DFT results

Within PBE, rhombohedral BaTiO3 ((0001)-plane biaxial strain: -2.4%) is found to have a volume per atom of 12.8 Å3/atom. Experimentally, unstrained BaTiO3 (R3m) has a volume of 12.83 Å³/atom (diffraction).
Within PBEsol, ordered W0.25Mo0.75N (space group P2/m, No. 10) (+0.5% strain applied along the [010] axis) is found to have a volume per atom of 9.9 Å3/atom.
Within Tersoff (force field), Ge3Si13 (space group Cm) is found to have a volume per atom of 20.5 Å3/atom.
Sn3Ge2Si (space group Cm, No. 8) (-3.6% strain applied along the [100] axis) was studied in PET-MAD-S 1.6 (machine-learned potential), where its volume per atom equals 27.7 Å3/atom.
Within PBE, InGa4N3Sb2 (space group Cm, No. 8) is found to have a volume per atom of 19.9 Å3/atom.
Fe2PtNi9 (space group P4/mmm) was studied in PBEsol, where its volume per atom equals 11.0 Å3/atom.
GeSi4C5 (space group I-4) was studied in r2SCAN, where its volume per atom equals 10.6 Å3/atom.
Hg4ZnSe5 (space group R3m) (+1% uniaxial strain along [0001]) was studied in Stillinger-Weber (force field), where its volume per atom equals 27.0 Å3/atom.
Mo8N5 (space group P-4m2) was studied in PET-OMat-S (machine-learned potential), where its volume per atom equals 11.6 Å3/atom.
NaFeAs (sodium iron arsenide) (space group P4/nmm, No. 129) ((001)-plane biaxial strain: -1.2%) was studied in MACE-MPA-0 (machine-learned potential), where its volume per atom equals 16.5 Å3/atom.
WSe3 (space group P6/mmm) was studied in PET-OMAD-S (machine-learned potential), where its volume per atom equals 31.4 Å3/atom.
Within EAM (force field), intermetallic CoFe (space group Cmmm, No. 65) ((001)-plane biaxial strain: -2%) is found to have a volume per atom of 11.1 Å3/atom. Measurements on unstrained CoFe (Pm-3m) find a volume of 11.66 Å³/atom (diffraction).
ordered Sn0.25Si0.75O2 (space group C2/m, No. 12) (C2/m site ordering) was studied in SevenNet-0+D3(BJ) (machine-learned potential), where its volume per atom equals 8.9 Å3/atom.
ordered Hg0.5Zn0.5Te (space group R3m, No. 160) was studied in LDA, where its volume per atom equals 30.3 Å3/atom.
Within PET-OMAD-S (machine-learned potential), TaNO (space group C2/m, No. 12) is found to have a volume per atom of 13.4 Å3/atom. In the lab, it shows a volume of 13.51 Å³/atom (diffraction).
PbSi7 (space group Amm2) was studied in GFN1-xTB (tight binding), where its volume per atom equals 24.2 Å3/atom.